{"compound": "trigonal GaInP2", "space_group": "P3m1", "method": "WC", "volume [Å³ per atom]": 22.7}
{"compound": "rhombohedral C5Ti2V6", "space_group": "R-3m", "method": "PBE", "volume [Å³ per atom]": 10.9}
{"compound": "trigonal As2B5GaN4", "space_group": "P3m1", "method": "rev-vdW-DF2", "volume [Å³ per atom]": 11.4}
{"compound": "D023 zirconium trialuminide", "space_group": "I4/mmm", "method": "EAM (force field)", "volume [Å³ per atom]": 18.5, "lab value": "volume = 17.26 Å³/atom (diffraction)"}
{"compound": "orthorhombic GeSi3", "space_group": "Cmcm", "method": "GFN1-xTB (tight binding)", "volume [Å³ per atom]": 22.6}
{"compound": "Cd6B2C3O3", "space_group": "Pmm2", "method": "MACE-MPA-0 (machine-learned potential)", "volume [Å³ per atom]": 14.9}
{"compound": "rhombohedral AlBi2O6Ti", "space_group": "R3", "method": "PBEsol", "volume [Å³ per atom]": 11.6}
{"compound": "monoclinic CdS6Sn5", "space_group": "Pm", "method": "rVV10", "volume [Å³ per atom]": 25.1}